Computed values

Q: What does LDA give for NaInSe2 (#140)?
A: The E_f is -0.78 eV atom⁻¹.

Q: What does PBE give for TiMoC (R3m) (remark: doubtful: it includes the strain energy of another functional's geometry)?
A: The E_f is -0.45 eV atom⁻¹.

Task: estimate the r2SCAN result for ZnCSe3 (R-3c).
Answer: E_f 0.19 eV atom⁻¹

Q: What does PBEsol give for Pd2Cd3 (#164)?
A: The E_f is -0.27 eV atom⁻¹.

Task: estimate the PBEsol result for PdCuSn2 (#164).
Answer: E_f -0.31 eV atom⁻¹

Task: estimate the PET-OMAD-S (machine-learned potential) result for LuTi3N4 (#221).
Answer: E_f -1.78 eV atom⁻¹

Q: What does PBEsol give for ZrRuNiSi2 (I-4m2)?
A: The E_f is -0.84 eV atom⁻¹.

Q: What does vdW-DF-cx give for AuAg2Sn (#187)?
A: The E_f is 0.05 eV atom⁻¹.

Task: estimate the optB88-vdW result for YScInN3 (#107) (remark: doubtful: it includes the strain energy of another functional's geometry).
Answer: E_f -1.33 eV atom⁻¹

Task: estimate the PBE result for α-ThSi2-type SrSi2.
Answer: E_f -0.37 eV atom⁻¹
Experimentally, it has a formation enthalpy of -120.9 kJ/mol, or -0.4177 eV/atom (298 K, Knudsen effusion mass spectrometry and weight loss).

Task: estimate the PBE result for L10 NiCu (#123).
Answer: E_f 0.07 eV atom⁻¹

Q: What does PET-OMAD-S (machine-learned potential) give for LaIrSi3 (#107)?
A: The E_f is -0.89 eV atom⁻¹.

Q: What does PBE give for HfZr2B6 (#166)?
A: The E_f is -1.01 eV atom⁻¹.

Q: What does PBEsol give for WGe2Ru (#225)?
A: The E_f is 0.13 eV atom⁻¹.

Q: What does PET-OMAD-S (machine-learned potential) give for CuIr (#187)?
A: The E_f is 0.10 eV atom⁻¹.

Task: estimate the PBEsol result for Hf3Ge (#223).
Answer: E_f -0.28 eV atom⁻¹